Simulation summary

At the TM level, costibite CoSbS in Pmn21 shows a formation energy of -0.5 eV per atom.
According to SevenNet-0 (machine-learned potential), Rh2Re in Cmcm (+2% biaxial strain in the (010) plane, other dimensions held) has a lowest optical-branch frequency at the BZ center (negative for an imaginary mode) of 33.83 cm⁻¹.
At the HSE06 level, ordered InSb0.5P0.5 in Cm shows a calculated bandgap of 0.4 eV.
According to HSE06, Ga2ScLa in P4/mmm (+1% uniaxial strain along [001]) has a lowest optical-branch frequency at the BZ center (negative for an imaginary mode) of 85.04 cm⁻¹.
At the PBEsol level, Zn4S2SeTe in Pm shows an electron effective mass of 0.13 m₀.
At the r2SCAN level, ordered Sn0.375Ge0.625 in Cm (+3% biaxial strain in the (001) plane, other dimensions held) shows a DOS within ~0.2 eV of EF of 0.050 states/eV per atom, an energy difference ΔE with respect to the unstrained lattice of 19.60 meV/atom and an average in-plane stress (σxx + σyy)/2 (tensile > 0) of 3.564 GPa.
At the PBEsol level, LaScAu2Ga2 in C2/m shows a calculated bandgap of 0.0 eV.
According to HSE12, GaInNiZr6 in P-6 has a calculated bandgap of 0.0 eV.
At the PBEsol level, HgGeS in P3m1 shows a C13 of 22.91 GPa, a C33 of 21.69 GPa, a C44 of 9.00 GPa, a Voigt-Reuss-Hill Poisson ratio ν_VRH of 0.374, a longitudinal wave speed cL in a polycrystal of 2.037 km/s and a shear sound speed (polycrystalline) of 0.914 km/s.
According to HSE06, ordered InAs0.6Sb0.4 in R3m (remark: doubtful: it includes the strain energy of another functional's geometry) has a formation energy of -0.3 eV per atom.
At the PBEsol level, Ge6SiC in P3m1 (+1.5% biaxial strain in the (0001) plane, other dimensions held) shows a lowest optical-branch frequency at the BZ center (negative for an imaginary mode) of 51.56 cm⁻¹.
At the PET-OMat-S (machine-learned potential) level, Ga2BP3 in P3m1 (-2.25% biaxial strain in the (0001) plane, other dimensions held) shows an energy difference ΔE with respect to the unstrained lattice of 12.72 meV/atom and an average in-plane stress (σxx + σyy)/2 (tensile > 0) of -5.389 GPa.
At the TM level, IrTi2Ge5 in C222 shows a mean atomic volume of 15 Å³/atom.
At the PBEsol level, Al4Au5Hf in P4/mmm shows a lowest optical-branch frequency at the BZ center (negative for an imaginary mode) of 25.07 cm⁻¹.
At the r2SCAN level, Pt3STe5 in R3 shows a DOS within ~0.4 eV of EF of 0.347 states/eV per atom.
At the TM level, CdK2O2 in I4/mmm shows a mean atomic volume of 21 Å³/atom. When CdK2O2 (Pbcn) is measured, the volume is 19.20 Å³/atom (diffraction).
At the WC level, ZrHf2Mg in P4mm shows a formation energy of 0.0 eV per atom.
According to OFR2, AlAsO4 in Cmmm has a mean atomic volume of 9 Å³/atom. As measured, AlAsO4 (P3121) has a volume of 13.66 Å³/atom (diffraction).
At the PBEsol level, Ca3GeF2 in Cmcm (remark: doubtful) shows a direction-averaged optical dielectric constant of 10.51 and a mean long-wavelength refractive index of 3.241.
According to r2SCAN, SnMn2ZnO6 in R3 has a hole effective mass (harmonic mean over directions) of 0.664 m₀ and a maximum atom-resolved spin moment of 4.077 μB.
According to LDA, MoSi2-type PdTi2 has a lowest optical-branch frequency at the BZ center (negative for an imaginary mode) of 161.5 cm⁻¹.
At the PBEsol level, Ga2FeS4 in P-42m (remark: not the ground state) shows a mean atomic volume of 20 Å³/atom. In the lab, Ga2FeS4 (P-3m1) shows a volume of 19.91 Å³/atom (diffraction).
At the r2SCAN level, Sn2Si2CGe3 in Amm2 (at 2 GPa) shows a lattice constant a of 3.818 Å, a length of lattice vector b of 7.875 Å, a c lattice constant of 11.18 Å, a ρ of 5.174 g cm⁻³, a mean nearest-neighbour (NN) spacing of 2.264 Å and a shortest bond length from Ge to its first coordination sphere of 2.325 Å.
According to HSE06, Sn2AlMgBa in I-4m2 has a B0 of 42 GPa.